First-principles data

With HSE06, we obtain for CoCsCl3 (space group No. 194) a max. atomic spin moment ms of 2.668 μB. Measurements on it find an ordered moment of 3.11 μB (for Co, extrapolated to 0 K, by neutron diffraction, on a single crystal).

Calculations on MnO2 (space group P42nm) with PBE yield a max. atomic spin moment ms of 2.513 μB. When MnO2 (P42/mnm) is measured, the ordered moment is 2.34 μB (for Mn).

With PBE+D2, we obtain for a neutral carbon vacancy (V_C) in β-SiC (54-atom cell) a max. atomic spin moment ms of 0.000 μB.

With PBE, we obtain for a (0001) slab of Ni2O3 (space group No. 167) (8.8 Å film) a max. atomic spin moment ms of 1.236 μB.

With PBEsol+D3, we obtain for a neutral gallium-on-phosphorus antisite defect (Ga_P) (site 3 of 4) in Al2Ga3InP6 (space group No. 146) (24-atom cell) a max. atomic spin moment ms of 0.000 μB.

With HSE06, we obtain for TaCrO4 (space group No. 109) a max. atomic spin moment ms of 2.463 μB.

Calculations on a (0001) slab of A-type Gd2O3 (6.0 Å film) with PBE yield a max. atomic spin moment ms of 6.770 μB.

Calculations on CoBa2O4 (space group No. 62) with r2SCAN+rVV10 (remark: not the ground state) yield a max. atomic spin moment ms of 2.905 μB. In the lab, CoBa2O4 (P21/c) shows an ordered moment of 2.69 μB (for Co, at 5 K, by neutron diffraction, on a single crystal).

Calculations on SnAlCuO4 (space group No. 74) with LDA yield a max. atomic spin moment ms of 0.131 μB.

With HSEsol, we obtain for a neutral germanium vacancy (V_Ge) (site 2 of 2) in ZnMgGe2Sb4 (space group No. 82) (32-atom cell) a max. atomic spin moment ms of 0.000 μB.

Calculations on a nanosheet of CrI3 with PBE yield a max. atomic spin moment ms of 3.009 μB.

Calculations on MnCoAs (space group P4/nmm) with PBEsol yield a max. atomic spin moment ms of 2.923 μB.